DFT results

With HSE06 hybrid DFT, we obtain for wurtzite ZnTe (P63mc) (+2.4% biaxial strain in the (0001) plane, other dimensions held) a calculated smallest direct gap of 2.038 eV. When ZnTe (P63mc) is measured, the band gap is 2.3 eV (nanostructure, micro-photoluminescence of single nanowires at room temperature).

Calculations on TiTaC2 (P-3m1) with SevenNet-l3i5 (machine-learned potential) yield a V/N of 10.7 Å^3/atom.

Calculations on BaHOI (P63mc) with PBEsol+D3(BJ) (remark: doubtful: it includes the strain energy of another functional's geometry) yield a formation energy per atom of -2.07 eV atom⁻¹.

With r2SCAN+rVV10, we obtain for TiNiSi4 (R-3m) a DOS near EF (about ±0.2 eV) of 0.322 states/eV per atom.